DFT results

| Crystal | Space group | Case | Theory | Remark | Result | measured |
|---|---|---|---|---|---|---|
| InGaSe2 | - | sheet, +2.4% biaxial strain in its plane | PBE | - | energy difference ΔE with respect to the unstrained lattice 8.252 meV atom⁻¹; average in-plane stress (tensile positive) 1.554 N/m | - |
| Sn2Pb5Si | P3m1 | - | PET-OMat-S (machine-learned potential) | without LO-TO splitting | highest phonon wavenumber at q = 0 (without LO–TO splitting) 252 cm-1 | - |
| HfSnSi2O8 | P2 | -1% biaxial strain in the (010) plane | PBE | - | a 5.269 angstrom; unit-cell edge length b 5.438 angstrom; c 5.271 angstrom; density 5.965 g/cm³; avg. NN distance r_NN 1.839 angstrom; shortest Si–X distance (X in the first shell) 1.792 angstrom | - |
| BaCaTi2O6 | P4/mmm | - | PBE | - | calculated minimum direct band gap 2.103 eV | - |
| CsCdI2Br | Pmmm | uniaxial strain ∥ [010]: -1.2% | PBEsol | without LO-TO splitting | highest phonon wavenumber at q = 0 (without LO–TO splitting) 176 cm-1 | - |
| Tl2LiInCl6 | P-3m1 | uniaxial strain ∥ [0001]: -1% | PBE | - | energy difference ΔE with respect to the unstrained lattice 0.338 meV atom⁻¹; uniaxial normal stress (compression negative) -0.259 GPa | - |
| Mg6SnZnSe8 | C2/m | - | PBE | doubtful: the gap is so narrow that the bands may be inverted | electron effective mass 0.28 m_e | - |
| Al3PAs2 | Cc | - | GFN1-xTB (tight binding) | - | polycrystalline longitudinal elastic wave velocity v_l 5.741 km s⁻¹; polycrystalline transverse sound velocity 3.074 km s⁻¹; θ_D^el 367.6 K | - |
| RuPdAl2 | P4/mmm | - | SevenNet-0 (machine-learned potential) | - | bulk elastic modulus 174 GPa | - |
| Ga4Al2P5Sb | Cm | +1.6% biaxial strain in the (010) plane, other dimensions held | PBEsol | - | electron effective mass 0.13 m_e | - |
| 2H-WSSe | P63mc | -1% (0001) biaxial strain | r²SCAN | - | electron effective mass 0.45 m_e | - |
| Cu2Ga2SSe3 | C2 | - | LDA | - | orientationally averaged effective hole mass (harmonic average) 0.158 m_e | - |
| Mg2Cd2S3Se | Cmmm | +1% (010) biaxial strain | HSE03 | - | calculated bandgap 0.74 eV | - |
| ordered Al0.75In0.25N | Pmmm | lattice parameters set to Sc3InN4 values | PBEsol | - | avg. NN distance r_NN 2.188 angstrom; mean Al-site bond distance (CN = 6) 2.234 angstrom | - |
| Ge2HfN4 | R3m | - | PBEsol | doubtful | E_form -0.49 eV/atom | - |
| K4CdP2 | R-3m | - | PBE | - | lowest Γ-point phonon frequency excluding acoustic modes (imaginary reported as negative) 49.68 cm-1 | - |
| CSiO4 | P-6m2 | - | PBEsol | doubtful: it includes the strain energy of another functional's geometry | E_form -1.71 eV/atom | - |
| ordered CdS0.875Se0.125 | P3m1 | uniaxial strain ∥ [1-100]: +4.5% | PBEsol+D3(BJ) | - | calculated bandgap 0.72 eV | - |
| MnCoPtNi | Pmmm | - | LDA | - | near-Fermi-level density of states (DOS, window half-width ≈ 0.2 eV) 1.267 states/eV per atom; spin polarisation in the vicinity of the Fermi level 16.79 %; largest single-site spin moment (m_max) 3.101 μB | - |
| BaSnZr2O6 | P4/mmm | - | PBEsol | - | density 6.158 g/cm³; avg. NN distance r_NN 2.246 angstrom; a 4.162 angstrom; c 8.318 angstrom; mean Sn-site bond distance (CN = 12) 2.934 angstrom | - |
| cristobalite-type BAsO4 | I-4 | - | LDA | - | atomic volume 11.0 Å³/atom | volume 11.26 Å³/atom (diffraction) |
| SbI3 | - | two-dimensional crystal, -1.6% equibiaxial in-plane strain | PBEsol | - | electron affinity 3.83 eV | - |
| B20 NiSi | P213 | -4.5% uniaxial strain along [111] | PBE | - | a 4.504 angstrom; density 6.325 g/cm³; avg. NN distance r_NN 2.362 angstrom; shortest Si–X distance (X in the first shell) 2.311 angstrom; longest Si bond length in the first coordination shell 2.454 angstrom; mean transverse normal strain 1.706 % | unstrained NiSi (orthorhombic, Pnma): density 5.92 g/cm³ (theoretical density) |
| LiFeP | P4/nmm | - | PET-OMAD-S (machine-learned potential) | - | atomic volume 12.9 Å³/atom | - |
| FeCoO2 | P3m1 | -1.5% uniaxial strain along [0001] | PBEsol | - | atomic volume 9.3 Å³/atom | - |
| GeSi2 | C2/m | uniaxial strain ∥ [100]: -1.5% | LDA | - | calculated bandgap 0.25 eV | - |
| YSc2AlN4 | P2 | - | PET-OMAD-S+D3(BJ) (machine-learned potential) | - | shear modulus (VRH average) 128.2 GPa; Hill Young's modulus E_H 312.3 GPa; ω_max(Γ) of the simulation cell 684.9 cm-1; relative energy vs. I4/mmm ordering -8.836 meV atom⁻¹ | - |
| Ag2Se | Fm-3m | - | PBE | - | density 7.310 g/cm³; avg. NN distance r_NN 2.791 angstrom; a 6.446 angstrom; mean Se-site bond distance (CN = 8) 2.791 angstrom | Ag2Se (P212121): density 8 g/cm³ |
| LaGdO2Se | P3m1 | - | PBE | - | density 6.905 g/cm³; avg. NN distance r_NN 2.489 angstrom; a 4.008 angstrom; c 7.039 angstrom; mean Se-site bond distance (CN = 12) 3.298 angstrom | - |
| ScGaBi2O6 | R3 | - | CHGNet 0.3.0 (machine-learned potential) | - | atomic volume 13.2 Å³/atom | - |
| BaSc2TiO6 | R32 | - | rSCAN | - | calculated minimum direct band gap 2.559 eV | - |
| Hf2ZrNbSi4 | Pmm2 | - | PBEsol | - | E_form -0.52 eV/atom | - |